Computed values

r2SCAN+SOC run on Sc4InSnC2(11-20) surface [P-6m2], 5.0 Å thick finished: E_vac − EF = 3.32 eV
HSE run on Y3Sc7, (100) film, about 8 Å thick ({110} on the underlying cubic axes), with Ti for the outermost Sc (remark: doubtful) finished: E_vac − EF = 3.06 eV
GGA-PBEsol run on Ti3Ni2Si4(001) surface [C2/m], 13.6 Å thick finished: E_vac − EF = 3.91 eV
HSE run on ScPtAgIn(110) surface [F-43m], 11.6 Å thick (remark: doubtful: it includes the strain energy of another functional's geometry) finished: surface energy = 1.13 J/m2
PET-OMat-S (machine-learned potential) run on Hf2Ni9Al [P4/mmm], neutral aluminum vacancy (V_{Al}), pure-element reservoirs, 48-atom supercell finished: E_form = 3.66 eV
SOGGA run on Pd3Ni, (0001) thin film, approximately 9 Å thick, with Pt on the outermost Pd sites finished: total magnetic moment per atom = 0.47 μ_B/atom
PET-OMat-S (machine-learned potential) run on ordered Sr0.5Ca0.5Ag [Pmma], neutral strontium vacancy (V_{Sr}), pure-element reservoirs, 32-atom supercell finished: E_form = 1.80 eV
r²SCAN run on Sn4S6SeTe [Cm], gallium-on-tin substitution (Ga_{Sn}) (next to 5 S and 1 Te), 1 out of 8 finished: a-axis length = 12.90 angstrom, b-axis lattice constant = 7.675 angstrom, cell parameter along the c axis = 7.354 angstrom, mean dopant–neighbour distance over the 6 closest atoms = 2.593 angstrom, volume change per atom = -2.440 %
GGA-PBEsol run on Ge2PtS2Te2, neutral germanium vacancy (V_{Ge}) in a sheet, 35-atom supercell (remark: doubtful) finished: electron affinity = 4.88 eV
r²SCAN run on In2Ga5GeP2Sb6 [Cm], middle pair finished: electronic density of states near the Fermi level (within about 0.4 eV) = 0.065 states/eV per atom, pairwise interaction energy ΔE_int (positive = repulsive) = -0.324 eV
r2SCAN+D3(BJ)-ATM run on VGe2(11-20) surface [P6222], 4.0 Å thick finished: electronic density of states near the Fermi level (within about 0.2 eV) = 0.629 states/eV per atom
HSE12s run on YAuSi [Pnma], neutral oxygen interstitial (O_{i}), 24-atom supercell finished: electronic density of states near the Fermi level (within about 0.4 eV) = 0.248 states/eV per atom
GGA-PBEsol run on Ra2LuSbO6 [Fm-3m] finished: polycrystalline shear modulus in the Voigt-Reuss-Hill approximation = 89.02 GPa, E_VRH = 221.1 GPa, elastic stiffness constant C11 = 269.8 GPa, elastic stiffness constant C12 = 79.06 GPa
HSE12s run on In5NP4 [I-4], neutral In vacancy (next to 1 N), 30-atom cell finished: calculated max. energy gap near EF = 0.474 eV, calculated highest occupied to lowest unoccupied eigenvalue gap = 0.065 eV, total spin magnetic moment of the cell = 1 Bohr magnetons, highest spin magnetic moment among all atomic sites = 0.105 Bohr magnetons
HISS+SOC run on post-perovskite MgGeO3(110) surface, 5.4 Å thick finished: calculated smallest valence-to-conduction band gap at the same k-point = 4.890 eV; vs experimental value: bulk MgGeO3 (Pbca): optical gap = 5.68 eV (polycrystal, 295 K, diffuse reflectance)
r²SCAN run on Ba5TaNb3O15 [P3m1] finished: average electron effective mass = 1.02 m₀